compound & symmetry & system & theory & remark & heat of formation [eV/atom] & measured \\
\hline
In$_2$AlSb$_3$ & No. 65 & - & GGA-PBEsol & - & 0.03 & - \\
Y$_2$TiAg$_6$ & No. 191 & - & DFT-LDA & doubtful: it includes the strain energy of another functional's geometry & -0.11 & - \\
Ta$_3$Pt$_5$ & No. 65 & - & r²SCAN & - & -0.63 & - \\
ordered Ag$_3$Ta$_{0.5}$Nb$_{0.5}$S$_4$ & No. 115 & - & MACE-MPA-0 (machine-learned potential) & - & -0.49 & - \\
RbRuS$_2$ & No. 15 & - & r²SCAN & - & -0.81 & - \\
A15 Nb3Al & Pm-3n & - & DFT-LDA & - & -0.18 & formation enthalpy = -77 kJ/mol (powder, 298 K, Knudsen effusion vapour pressure) \\
ZnTiBr$_6$ & No. 148 & - & GGA-PBEsol & - & -1.12 & - \\
ZnRhF$_6$ & No. 147 & - & r²SCAN & - & -1.93 & - \\
In2SbAs & P-4m2 & - & revTPSS & doubtful: it includes the strain energy of another functional's geometry & -0.08 & - \\
HgBr$_3$ & No. 5 & - & vdW-DF2 & doubtful: it relaxed to a cell whose proportions differ from the given one's by over 8% & -0.62 & - \\
Ti8NiCu3 & P4/mmm & - & r2SCAN+rVV10 & - & -0.17 & - \\
V$_2$ZrCo$_3$ & No. 123 & - & HSE & doubtful: it includes the strain energy of another functional's geometry & -0.17 & - \\
Cr$_2$TiNbN$_4$ & No. 8 & - & PET-OMat-S (machine-learned potential) & - & -0.90 & - \\
Ba$_2$NiFe$_2$O$_6$ & No. 64 & - & PBE+U & - & -1.98 & - \\
ordered Hf$_{0.25}$Zr$_{0.75}$PtPd$_2$ & No. 139 & - & GGA-PBEsol & - & -0.94 & - \\
Pd$_3$Ir & No. 194 & - & PET-OMat-S (machine-learned potential) & - & 0.17 & - \\
LaNiO3 & Pm-3m & - & RPA@r2SCAN & - & -2.33 & - \\
Mn$_5$Co & No. 47 & - & r²SCAN & doubtful: a missing or small moment may come from starting with too little spin, or none & 0.50 & - \\
BaHSeI & No. 186 & - & r²SCAN & - & -1.44 & - \\
HfNbMo$_2$N$_4$ & No. 164 & P-3m1 atomic arrangement with 33% mixed pairs & GGA-PBEsol & - & -0.96 & - \\
IrNi$_2$Cu$_2$ & No. 44 & - & GGA-PBEsol & - & 0.09 & - \\
Ca$_2$Ir$_2$In & No. 71 & - & GGA-PBEsol & - & -0.43 & - \\
SrWAs$_3$ & No. 12 & - & GGA-PBEsol & - & -0.17 & - \\
Ba$_3$OS$_2$ & No. 164 & P3m1 atomic arrangement with 17% mixed pairs & HSE & - & -2.32 & - \\
iron diboride & No. 59 & - & SevenNet-l3i5 (machine-learned potential) & doubtful: it relaxed to a cell whose proportions differ from the given one's by over 8% & -0.32 & - \\
PbTiH4 & R-3m & - & MACE-MPA-0 (machine-learned potential) & - & 0.05 & - \\
copper silver selenide & No. 194 & - & r²SCAN & - & -0.07 & - \\
C$_6$H$_3$I$_2$NSe$_3$ & No. 2 & - & optB88-vdW & doubtful: it includes the strain energy of another functional's geometry & 0.21 & - \\
Cu$_3$PTe$_4$ & No. 215 & - & GGA-PBEsol & - & 0.03 & - \\
BaSrCa$_2$P$_2$O & No. 107 & - & r²SCAN & - & -1.91 & - \\
ordered HfSi$_{1.5}$Ge$_{0.5}$ & No. 38 & - & BEEF-vdW & doubtful: it includes the strain energy of another functional's geometry & -0.48 & - \\
BeHg$_4$S$_5$ & No. 156 & - & HSE & doubtful: it includes the strain energy of another functional's geometry & -0.29 & - \\